With DFT (LDA), we obtain for the Ga_Si defect (site 1 of 9) in ordered Sn0.0625Ge0.375Si0.5625 (Pm) (1 in 18) a substitution energy of 0.19 eV.
Calculations on MnZn2O3 (Cc) with r²SCAN+rVV10 yield a largest spin moment on one atom of 4.098 μB.
Calculations on Pt substituting for Ni in CaNi4Ga8 (C2/m) (1 in 8) with DFT (LDA) yield a density of states within about 0.4 eV of the Fermi level of 0.365 states/eV per atom.
Calculations on Sn2Ge3S2Se3 (Cm) with DFT-HSE06 yield a computed widest gap near the Fermi level of 0.246 eV and a computed gap between filled and empty levels of 0.246 eV.
With DFT-r2SCAN, we obtain for the Ag_Rh defect (4-fold site) in La2Rh3CuAl4 (P-4m2) (1 in 12) a substitution energy of 1.42 eV.
Calculations on the P_Te defect (site 4 of 5) in Ge6STe5 (P1) (1 in 10) with DFT-r2SCAN yield a lattice constant a of 4.047 Å, a lattice constant b of 7.801 Å, a lattice constant c of 10.73 Å, a mean distance from the doped site to its 6 nearest neighbours of 2.889 Å and a change in volume per atom of -3.144 %.
Calculations on the Ti_P^0 defect in TiPt5P (P4/mmm) (28-atom cell) with DFT-PBEsol yield a density of states within about 0.4 eV of the Fermi level of 0.547 states/eV per atom.
Calculations on Pt2Ga2Al (P-3m1) with DFT-PBEsol (remark: without LO-TO splitting) yield a top optical phonon of 319 cm-1.
Calculations on rhombohedral Ba2BiTaO6 with DFT-HSE06 yield a computed widest gap near the Fermi level of 3.617 eV and a computed gap between filled and empty levels of 3.617 eV. In the lab, Ba2BiTaO6 (R-3) shows a band gap of 3.2 eV (film, 40 nm, optical absorption).
Calculations on the Cd_Au defect in Y2AuZn (P4/mmm) (1 in 8) with DFT-HSE06 yield a density of states within about 0.4 eV of the Fermi level of 0.524 states/eV per atom.
With DFT-HSE06, we obtain for the (110) surface of MnFe3PtNi3 (P4mm) (7.3 Å film) a computed band gap of 0.00 eV.
Calculations on ordered WS1.5Se0.5 (Imm2) with rVV10 yield a computed widest gap near the Fermi level of 0.903 eV and a computed gap between filled and empty levels of 0.903 eV.
Calculations on Pd substituting for Mg in Mg2PN3 (Cmc21) (1 in 12) with DFT-HSE06 yield a substitution energy of 4.11 eV.
With DFT-r2SCAN, we obtain for the Sn_Mo defect in wolframite-type zinc molybdenum oxide (1 in 4) a computed gap between filled and empty levels of 0.382 eV.
With r²SCAN+rVV10, we obtain for the v_Sn^0 defect in SnPt3S4Se4 (P3m1) (48-atom cell, from the pure elements) a defect formation energy of 5.76 eV.
Calculations on the (110) surface of LaPtAs (I41md) (8.9 Å film) with WC (remark: doubtful: the gap is so narrow that the bands may be crossed or inverted) yield a computed smallest direct gap of 0.134 eV.